Computed values

At the DFT (PBE) level, rock-salt LiH (-1% uniaxial strain along [111]) shows a volume of 7.9 Å^3/atom. In the lab, unstrained LiH (Fm-3m) shows a volume of 8.45 Å³/atom (diffraction). According to DFT (PBEsol), Ca2AgSn [Amm2] (-1.6% uniaxial strain along [001]) has a volume of 26.8 Å^3/atom. At the DFT-LDA level, a sheet of GaTe (+2.4% biaxial strain in its plane) shows an E<sub>vac</sub> − E<sub>CBM</sub> of 4.05 eV. According to DFT-LDA, GeGa<sub>4</sub>Te<sub>7</sub> [#164] has a formation energy from the elements of -0.17 eV/atom. At the DFT-LDA level, In4SbP3 [P-43m] (+2.4% biaxial strain in the (001) plane) shows an elastic strain energy of 7.290 meV atom⁻¹ and a mean in-plane normal stress in the tension-positive convention of 1.821 GPa. At the DFT (PBEsol) level, Ru<sub>3</sub>Ir<sub>2</sub>Co [#164] (+1.5% uniaxial strain along [0001]) shows a volume of 13.3 Å^3/atom. According to DFT (PBE), SnZnS2 [P4/mmm] has a formation energy from the elements of 0.01 eV/atom. According to WC, MgNi<sub>4</sub>S<sub>6</sub> [#148] has a density of electronic states g(E) within roughly 0.4 eV on either side of the Fermi level of 0.605 states/eV per atom. According to DFT (PBEsol), Nb<sub>3</sub>RuN<sub>4</sub> [#156] (-0.75% biaxial strain in the (0001) plane) has a computed band gap of 0.00 eV. According to DFT-LDA, TeSe [#154] (+0.8% biaxial strain in the (0001) plane) has an elastic strain energy of 0.526 meV atom⁻¹ and a mean in-plane normal stress in the tension-positive convention of 0.378 GPa. According to DFT (PBE), InGa<sub>2</sub>Al<sub>2</sub>Sb<sub>5</sub> [#8] has a formation energy from the elements of -0.15 eV/atom. According to DFT (PBEsol), La2MnAlSe6 [P4/mmm] has a formation energy from the elements of -1.07 eV/atom. According to DFT-LDA, L11 CoPt [R-3m] has a density of electronic states g(E) within roughly 0.2 eV on either side of the Fermi level of 1.143 states/eV per atom, a mean carrier speed at the Fermi energy of 3.713 10⁵ m/s, a spin polarisation near the Fermi level of -64.69 % and a maximum spin magnetic moment on a single atom of 1.870 Bohr magnetons. When CoPt (CuAuI type, P4/mmm) is measured, the ordered moment is 1.6 μB (for Co, atomically ordered). At the DFT-LDA level, GeInSbSe<sub>4</sub> [#119] shows a formation energy from the elements of -0.24 eV/atom. According to SevenNet-l3i5 (machine-learned potential), FeCoPdMn [#47] (remark: doubtful: it relaxed to a cell whose proportions differ from the given one's by over 8%; without LO-TO splitting) has a highest optical phonon frequency at Γ of 257 cm⁻¹. According to DFT (PBE), InB<sub>3</sub>O<sub>6</sub> [#5] (remark: without LO-TO splitting) has a highest optical phonon frequency at Γ of 1483 cm⁻¹. According to DFT (PBE), K<sub>4</sub>ZnCSe [#160] has a formation energy from the elements of 0.00 eV/atom. According to DFT (PBE), zircon (ZrSiO<sub>4</sub>) (-3% uniaxial strain along [110]) (remark: without LO-TO splitting) has a highest optical phonon frequency at Γ of 978 cm⁻¹. When unstrained ZrSiO4 (zircon, tetragonal, I41/amd) is measured, the highest zone-centre phonon is 1008 cm⁻¹ (Raman spectroscopy). At the rev-vdW-DF2 level, Pb<sub>3</sub>C<sub>5</sub> [#8] shows a formation energy from the elements of 1.31 eV/atom. According to optB88-vdW, Ga3P2As [P3m1] (+5.4% shear strain between [1-100] and [0001]) has a computed band gap of 0.95 eV. According to DFT (r2SCAN), ScPb<sub>2</sub>NbO<sub>6</sub> [#25] (-1.6% uniaxial strain along [010]) has a computed direct band gap of 2.732 eV. Measurements on unstrained ScPb2NbO6 (alloy, Pm-3m) find a band gap of 3.2 eV (optical absorption edge). According to DFT (r2SCAN), CeNi<sub>5</sub> [#191] (at 12 GPa, started as Cccm) has a computed band gap of 0.00 eV. When CeNi5 (P6/mmm) at ambient pressure is measured, the band gap is 0 eV (a metal, no gap). According to optB86b-vdW, PtCuSn<sub>2</sub> [#164] has a density of electronic states g(E) within roughly 0.2 eV on either side of the Fermi level of 0.374 states/eV per atom and a mean carrier speed at the Fermi energy of 9.075 10⁵ m/s. At the PBE+D3 level, AuGaTe<sub>2</sub> [#166] shows a density of electronic states g(E) within roughly 0.2 eV on either side of the Fermi level of 0.501 states/eV per atom and a mean carrier speed at the Fermi energy of 8.467 10⁵ m/s. At the DFT (PBE) level, Ba<sub>2</sub>TiSnO<sub>6</sub> [#25] (-2.4% biaxial strain in the (100) plane) shows a volume of 13.6 Å^3/atom. According to DFT (r2SCAN), LaYAl<sub>2</sub>O<sub>6</sub> [#121] (-4.5% uniaxial strain along [001]) has an effective mass of electrons of 0.63 m_e. At the SevenNet-0 (machine-learned potential) level, perovskite LaInO<sub>3</sub> shows a formation energy from the elements of -2.55 eV/atom. At the DFT (PBE) level, WMo [Ama2] (+1.2% uniaxial strain along [010]) (remark: doubtful) shows a density of electronic states g(E) within roughly 0.2 eV on either side of the Fermi level of 0.433 states/eV per atom. At the BLYP level, LiCu3O2 [R-3m] (at 2.5 GPa) shows a computed band gap of 1.44 eV. At the MACE-MPA-0 (machine-learned potential) level, RuCoSi4 [R-3m] (at 6 GPa) shows a volume of 13.6 Å^3/atom. At the rev-vdW-DF2 level, Ge4SSe2Te [Pm] (-2% uniaxial strain along [010]) shows a maximum first-shell Se–neighbour separation r<sub>max</sub> of 2.613 Å and a strain averaged over the two transverse directions of 0.879 %. According to DFT (PBE), NbMo<sub>4</sub> [#166] has a density of electronic states g(E) within roughly 0.2 eV on either side of the Fermi level of 0.862 states/eV per atom.